{"formula": "hexagonal BaO", "sg": "P63/mmc", "case": "hexagonal wurtzite as starting point", "xc": "PET-OMAD-S (machine-learned potential)", "B0 [GPa]": 59, "experiment": "BaO (NaCl type, Fm-3m): bulk modulus 69 GPa (mean cation polyhedral modulus, equals crystal's by symmetry)"}
{"formula": "tetragonal Y2ZrInO", "sg": "P4/mmm", "xc": "MACE-MPA-0 (machine-learned potential)", "B0 [GPa]": 83}
{"formula": "cubic ZrNiCuAl", "sg": "F-43m", "xc": "PBEsol", "B0 [GPa]": 155}
{"formula": "alpha-MgH2", "sg": "P42/mnm", "xc": "r2SCAN", "B0 [GPa]": 54, "experiment": "bulk modulus 43 GPa (give or take 2, at room temperature)"}
{"formula": "orthorhombic CuPSe", "sg": "Pmn21", "xc": "MACE-MPA-0 (machine-learned potential)", "B0 [GPa]": 57}
{"formula": "tetragonal ordered Al2Sn0.5Si0.5S", "sg": "I-4", "xc": "PET-OMat-S (machine-learned potential)", "B0 [GPa]": 56}
{"formula": "LiLa2NbO6", "sg": "P21/c", "xc": "MACE-MPA-0 (machine-learned potential)", "B0 [GPa]": 97}
{"formula": "CsKZrF6", "sg": "P312", "xc": "PET-MAD-S 1.6 (machine-learned potential)", "B0 [GPa]": 17}
{"formula": "Na2YScS4", "sg": "P2/m", "xc": "optPBE-vdW", "B0 [GPa]": 51}
{"formula": "CaInCl3", "sg": "Cmcm", "xc": "PBEsol", "B0 [GPa]": 23}
{"formula": "cubic WMnCrAl", "sg": "F-43m", "xc": "HSE06", "remark": "doubtful", "B0 [GPa]": 125}
{"formula": "monoclinic CdIn2SiAs3P", "sg": "Cm", "xc": "PET-OMAD-S (machine-learned potential)", "B0 [GPa]": 62}
{"formula": "monoclinic CuIrS2", "sg": "P21/m", "xc": "PET-OMat-S (machine-learned potential)", "B0 [GPa]": 96}
{"formula": "trigonal BaLaIr", "sg": "P3m1", "xc": "HSE06", "B0 [GPa]": 21}
{"formula": "trigonal GaB2NAs2", "sg": "P3m1", "xc": "PET-OMAD-S (machine-learned potential)", "B0 [GPa]": 133}
{"formula": "tetragonal ordered LiIn0.5Al0.5S2", "sg": "I-4", "xc": "MACE-MPA-0 (machine-learned potential)", "B0 [GPa]": 43}
{"formula": "hexagonal ZrPtGa", "sg": "P63/mmc", "xc": "HSE06", "B0 [GPa]": 159}
{"formula": "LaZrCu2Sb2", "sg": "P-3m1", "xc": "PBEsol", "B0 [GPa]": 99}
{"formula": "tetragonal Na2Fe2OSe2", "sg": "I4/mmm", "xc": "CHGNet 0.3.0 (machine-learned potential)", "B0 [GPa]": 51}
{"formula": "orthorhombic CdO", "sg": "Cmc21", "xc": "PBEsol", "B0 [GPa]": 102, "experiment": "CdO (monteponite, Fm-3m): bulk modulus 148 GPa (isothermal)"}
{"formula": "hexagonal YScAl6", "sg": "P-6m2", "xc": "PBEsol", "B0 [GPa]": 80}
{"formula": "SrMgCu", "sg": "P4/nmm", "xc": "HSE06", "B0 [GPa]": 28}
{"formula": "tetragonal MgTaRh2", "sg": "P4/mmm", "xc": "PBEsol", "B0 [GPa]": 135}
{"formula": "cubic La7Tl", "sg": "Fm-3m", "xc": "SevenNet-0 (machine-learned potential)", "B0 [GPa]": 28}